{"compound": "CdI2-type FeBr2", "system": "parallel spins", "method": "rVV10", "net magnetization [Bohr magnetons per atom]": 1.33, "measured": "FeBr2 (P-3m1): saturation moment per atom 1.416 μB (in a saturating field, 4.2 K, magnetization above the metamagnetic transition at 3.15 T)"}
{"compound": "Fe7Co2Al3", "space_group": "Immm", "system": "Immm chemical order, 33% hetero-pairs", "method": "r2SCAN meta-GGA", "net magnetization [Bohr magnetons per atom]": 1.58}
{"compound": "PbCuF4", "space_group": "C2/m", "method": "LDA+U", "net magnetization [Bohr magnetons per atom]": 0.17}
{"compound": "WCr2PtC", "space_group": "P4/mmm", "method": "PBEsol+SOC", "net magnetization [Bohr magnetons per atom]": 0.00}
{"compound": "CoCu", "space_group": "R-3m", "system": "at 10 GPa", "method": "SCAN+rVV10", "net magnetization [Bohr magnetons per atom]": 0.87}
{"compound": "UGe2", "space_group": "Cmmm", "method": "r2SCAN meta-GGA", "net magnetization [Bohr magnetons per atom]": 0.69, "measured": "saturation moment per atom 0.48 μB (spontaneous moment from magnetization)"}
{"compound": "thortveitite-type Co2P2O7", "system": "magnetic moments in a 120° spiral", "method": "DFT-LDA", "net magnetization [Bohr magnetons per atom]": 0.00}
{"compound": "FeCoNi5", "space_group": "Imm2", "method": "DFT (PBEsol)", "net magnetization [Bohr magnetons per atom]": 1.03}
{"compound": "Pr2Fe2O3Se2", "space_group": "I4/mmm", "method": "PBEsol+SOC", "net magnetization [Bohr magnetons per atom]": 1.18}
{"compound": "EuPtGe3", "space_group": "I4mm", "system": "strained +1.5% in shear between [100] and [001]", "method": "DFT (PBEsol)", "net magnetization [Bohr magnetons per atom]": 1.36, "measured": "unstrained EuPtGe3 (BaNiSn3-type tetragonal, I4mm): saturation moment per atom 1.3 μB (single crystal, in a saturating field, 1.85 K, magnetisation)"}
{"compound": "Fe2PtNi9", "space_group": "P4/mmm", "method": "DFT-LDA", "net magnetization [Bohr magnetons per atom]": 0.92}
{"compound": "Y2Mn3CoSi4", "space_group": "P-4m2", "method": "PBEsol+SOC", "net magnetization [Bohr magnetons per atom]": 0.48}
{"compound": "BaFeS2O8", "space_group": "P-3m1", "system": "+1.5% strain applied along the [0001] axis", "method": "DFT (PBEsol)", "net magnetization [Bohr magnetons per atom]": 0.33}
{"compound": "Cs4IrS4", "space_group": "C2/m", "method": "HLE17", "remark": "not the ground state", "net magnetization [Bohr magnetons per atom]": 0.33}
{"compound": "TaRhCo4", "space_group": "F-43m", "method": "optB88-vdW", "net magnetization [Bohr magnetons per atom]": 0.90}
{"compound": "MnAu2Ag6", "space_group": "P-1", "system": "+1% uniaxial strain along [100]", "method": "HSE06 hybrid DFT", "net magnetization [Bohr magnetons per atom]": 0.51}